TiNb3S6 (P6322): calculated and measured properties

### Lattice constant a
| source | value | notes |
|---|---|---|
| lab | 5.743 Å | single crystal, single-crystal X-ray diffraction |
| r2SCAN meta-GGA | 5.788 Å | calculated |
| GGA-PBEsol | 5.714 Å | calculated |

### Lattice constant c
| source | value | notes |
|---|---|---|
| lab | 12.416 Å | single crystal, single-crystal X-ray diffraction |
| GGA-PBEsol | 12.33 Å | calculated |
| r2SCAN meta-GGA | 12.5 Å | calculated |